DFT results

r2SCAN+rVV10 gives CaBeC in P4/nmm a ΔHf of -0.12 eV/atom.
rev-vdW-DF2 gives NH₄In₂I₃ in Cmm2 a ΔHf of -0.44 eV/atom.
DFT (r2SCAN) predicts that ZrSiSe (zirconium silicon selenide) in P4/nmm has a ΔHf of -1.20 eV/atom.
r2SCAN+rVV10 predicts that BaPdPbBi in Cmcm has a ΔHf of -0.70 eV/atom.
r2SCAN+rVV10 predicts that La₄Th in I4/m has a ΔHf of 0.03 eV/atom.
DFT (r2SCAN) gives Ca2Cu2I in P-6m2 a ΔHf of -0.65 eV/atom.
r2SCAN+rVV10 gives CaGe₂F₆ in P2₁/c a ΔHf of -2.87 eV/atom.
DFT (r2SCAN) gives Na₂BaSb₄O₈ in P4̄ a ΔHf of -1.71 eV/atom.
DFT (r2SCAN) predicts that Li3PdH3 in P63/m has a ΔHf of -0.40 eV/atom.
DFT (PBEsol) predicts that Ca₂MgAg₃ in R3̄m has a ΔHf of -0.28 eV/atom.
r2SCAN+rVV10 predicts that RbLiBe2F6 in P1 has a ΔHf of -3.40 eV/atom.
hybrid DFT (HSE06) predicts that Na₅Li₄Ta₃S₁₂ in P2/c has a ΔHf of -1.28 eV/atom.
r2SCAN+rVV10 gives Sc₆CoTe₂ in P6̄2m a ΔHf of -0.71 eV/atom.
DFT (r2SCAN) predicts that NaMgHg₂ in Fm3̄m has a ΔHf of -0.23 eV/atom.
r2SCAN+rVV10 predicts that Y₂Te₅O₁₃ in P1̄ has a ΔHf of -1.91 eV/atom.
DFT (r2SCAN) predicts that Y2ZnGe2 in P4/mbm has a ΔHf of -0.80 eV/atom.
DFT (r2SCAN) gives Cs₂Nb₃TcO₁₂ in P2₁3 a ΔHf of -2.49 eV/atom.
DFT (r2SCAN) predicts that RbUO₃Cl in C2/m has a ΔHf of -2.91 eV/atom.
r2SCAN+rVV10 predicts that TaWO₅I in Cm has a ΔHf of -2.28 eV/atom.
DFT (r2SCAN) gives AlNbO₄ (aluminum niobate) in I4₁md a ΔHf of -3.03 eV/atom.
r2SCAN+rVV10 predicts that RbN3 in P4/mmm has a ΔHf of -0.21 eV/atom. Experimentally, RbN3 (I4/mcm) has a formation enthalpy of -0.009757 eV/atom (298.15 K, National Bureau of Standards evaluation of thermochemical measurements).
DFT (r2SCAN) predicts that InTaS₂ in R3m has a ΔHf of -0.98 eV/atom.
r2SCAN+rVV10 predicts that K2BrCl5 in R-3m has a ΔHf of -1.23 eV/atom.
DFT (r2SCAN) predicts that Ca₆NiGe in Amm2 has a ΔHf of -0.20 eV/atom.